{"compound": "ZrTaNbN3", "space_group": "Amm2, #38", "system": "+0.75% uniaxial strain along [100]", "method": "PET-OMat-S (machine-learned potential)", "volume [Å³ per atom]": 11}
{"compound": "2H graphite (carbon)", "method": "vdW-DF-cx", "volume [Å³ per atom]": 9, "expt.": "volume 8.82 Å³/atom (diffraction)"}
{"compound": "GeSi2O6", "space_group": "C222, #21", "method": "SevenNet-l3i5+D3(BJ) (machine-learned potential)", "volume [Å³ per atom]": 15}
{"compound": "MgZn3Se4", "space_group": "Cm, #8", "method": "PBE+D3", "volume [Å³ per atom]": 24}
{"compound": "WReS3Te", "space_group": "P3m1", "method": "PBE+D3(BJ)", "volume [Å³ per atom]": 19}
{"compound": "Ni2CoAl", "space_group": "P3m1, #156", "system": "at 2.5 GPa", "method": "DFT-PBEsol", "volume [Å³ per atom]": 11}
{"compound": "LiInF2", "space_group": "P4/mmm", "method": "DFT-PBE", "volume [Å³ per atom]": 17}
{"compound": "Cd4InGaO6", "space_group": "P2/m, #10", "method": "DFT-r2SCAN", "volume [Å³ per atom]": 13}
{"compound": "IrAgRuAl9", "space_group": "P4mm, #99", "method": "DFT (LDA)", "volume [Å³ per atom]": 15}
{"compound": "O3-NaCoO2", "space_group": "R-3m", "system": "-1.5% uniaxial strain along [0001]", "method": "DFT (LDA)", "volume [Å³ per atom]": 9}
{"compound": "RbBa4Sb3O", "space_group": "I4/mcm, #140", "system": "-1% biaxial strain in the (001) plane", "method": "DFT-PBE", "volume [Å³ per atom]": 37}
{"compound": "stannite-type CZTSe", "system": "-0.75% biaxial strain in the (100) plane", "method": "PET-OMat-S+D3(BJ) (machine-learned potential)", "volume [Å³ per atom]": 23, "expt.": "unstrained Cu2ZnSnSe4 (I-42m): volume 22.93 Å³/atom (diffraction)"}
{"compound": "hexagonal nickel(II) sulfide", "system": "+2.4% biaxial strain in the (11-20) plane", "method": "PET-OMat-S (machine-learned potential)", "volume [Å³ per atom]": 14, "expt.": "unstrained NiS (P63/mmc): volume 13.71 Å³/atom (300 K, diffraction)"}
{"compound": "Cd2GaTaAs4", "space_group": "Pmm2, #25", "method": "DFT (LDA)", "volume [Å³ per atom]": 25}
{"compound": "Ga2PAs", "space_group": "Cm", "system": "+3% uniaxial strain along [100]", "method": "GFN1-xTB (tight binding)", "volume [Å³ per atom]": 24}
{"compound": "GaAlSbBi", "space_group": "Pmm2, #25", "method": "SevenNet-0 (machine-learned potential)", "volume [Å³ per atom]": 32}